DFT results

calcite-type magnesium carbonate
functional: PET-OMAD-S (machine-learned potential)
Hill shear modulus: 72.61 GPa
VRH Young's modulus: 178.7 GPa
single-crystal elastic constant C11: 264.6 GPa
single-crystal elastic constant C12: 67.45 GPa
single-crystal elastic constant C13: 51.28 GPa
single-crystal elastic constant C33: 158.2 GPa
expt.: shear modulus = 68 GPa (magnesite), Young's modulus = 169.7 GPa (magnesite), C11 = 259 GPa (magnesite, 298 K), C12 = 76 GPa (Brillouin scattering), C13 = 58.8 GPa (magnesite, 298 K), C33 = 156 GPa (magnesite)

BGe₂P (I4̄2d)
functional: MACE-MPA-0 (machine-learned potential)
Hill shear modulus: 45.03 GPa
VRH Young's modulus: 119.4 GPa
single-crystal elastic constant C11: 158.2 GPa
single-crystal elastic constant C12: 94.64 GPa
single-crystal elastic constant C13: 92.66 GPa
single-crystal elastic constant C33: 154.0 GPa

Si₇Sn (I4̄2m)
functional: PET-OMAD-S (machine-learned potential)
Hill shear modulus: 42.39 GPa
VRH Young's modulus: 108.0 GPa
single-crystal elastic constant C11: 120.1 GPa
single-crystal elastic constant C12: 58.77 GPa
single-crystal elastic constant C13: 59.58 GPa
single-crystal elastic constant C33: 118.7 GPa

ScFClI (R3m)
functional: SevenNet-l3i5+D3(BJ) (machine-learned potential)
Hill shear modulus: 7.20 GPa
VRH Young's modulus: 19.66 GPa
single-crystal elastic constant C11: 63.97 GPa
single-crystal elastic constant C12: 53.03 GPa
single-crystal elastic constant C13: 2.90 GPa
single-crystal elastic constant C33: 24.85 GPa

CdPt₃O₆ (Cmmm)
functional: r2SCAN meta-GGA
Hill shear modulus: 75.51 GPa
VRH Young's modulus: 203.2 GPa
Poisson's ratio (Voigt–Reuss–Hill average): 0.346
longitudinal sound speed in the polycrystalline material: 5.362 km/s
S-wave velocity of the polycrystalline material: 2.604 km/s

alpha-calcium difluoride, initial structure: fluorite
functional: DFT (PBEsol)
Hill shear modulus: 42.19 GPa
VRH Young's modulus: 108.9 GPa
single-crystal elastic constant C11: 166.6 GPa
single-crystal elastic constant C12: 46.84 GPa
single-crystal elastic constant C44: 33.28 GPa
expt.: shear modulus = 42.4 GPa (fluorite, 298 K, Voigt-Reuss-Hill average), Young's modulus = 110 GPa, C11 = 164.4 GPa (single crystal, 293 K, ultrasonic), C12 = 46.8 GPa, C44 = 33.7 GPa (cubic, single crystal)

Zr₂Ti₂Se₃S₅ (Cm)
functional: rVV10
Hill shear modulus: 22.90 GPa
VRH Young's modulus: 56.84 GPa
Poisson's ratio (Voigt–Reuss–Hill average): 0.241

Ti2Pd2GeSi (R3m)
functional: PET-OMat-S (machine-learned potential)
Hill shear modulus: 57.58 GPa
VRH Young's modulus: 152.6 GPa
single-crystal elastic constant C11: 234.1 GPa
single-crystal elastic constant C12: 107.9 GPa
single-crystal elastic constant C13: 95.24 GPa
single-crystal elastic constant C33: 246.4 GPa

Rb₂InGaS₄ (P2/m)
functional: DFT (PBEsol)
Hill shear modulus: 23.38 GPa
VRH Young's modulus: 60.74 GPa
Poisson's ratio (Voigt–Reuss–Hill average): 0.299
longitudinal sound speed in the polycrystalline material: 4.362 km/s
S-wave velocity of the polycrystalline material: 2.335 km/s

Y₂Co₃RuP₄ (C222)
functional: PET-OMat-S (machine-learned potential)
Hill shear modulus: 92.44 GPa
VRH Young's modulus: 230.6 GPa
maximum zone-centre vibrational frequency of the computational cell: 424.1 cm^-1
ΔE_mix vs. I4/mmm YCo₂P₂ and I4/mmm YRu₂P₂: 20.34 meV per atom
Poisson's ratio (Voigt–Reuss–Hill average): 0.247
longitudinal sound speed in the polycrystalline material: 6.389 km/s

Sr₂YAgF₈ (I4/mmm)
functional: PET-MAD-S 1.6+D3(BJ) (machine-learned potential)
Hill shear modulus: 35.53 GPa
VRH Young's modulus: 92.95 GPa
single-crystal elastic constant C11: 123.2 GPa
single-crystal elastic constant C12: 59.46 GPa
single-crystal elastic constant C13: 52.95 GPa
single-crystal elastic constant C33: 151.0 GPa

TiPdAuIn (F4̄3m)
functional: PET-OMat-S (machine-learned potential)
Hill shear modulus: 23.39 GPa
VRH Young's modulus: 66.17 GPa
single-crystal elastic constant C11: 134.7 GPa
single-crystal elastic constant C12: 126.1 GPa
single-crystal elastic constant C44: 58.94 GPa
Poisson's ratio (Voigt–Reuss–Hill average): 0.414